## cubic Sr2Si in Fm-3m
r²SCAN results
volume: 37.1 Å³/atom
observed: Sr2Si (Pnma): volume = 33.35 Å³/atom (diffraction)

## Na2Al2SiPb in P4mm
GGA-PBE results
remark: doubtful
density of states within about 0.2 eV of the Fermi level: 0.195 states/eV per atom

## Ti4B3C in Pm, +1.6% (001) biaxial strain
optB88-vdW results
density of states within about 0.2 eV of the Fermi level: 0.486 states/eV per atom

## PdNiGeSi in P21/m, +3% (001) biaxial strain
GGA-PBE results
longest distance from Pd to its first shell of neighbours: 2.936 Å
strain normal to the (001) plane: -3.446 %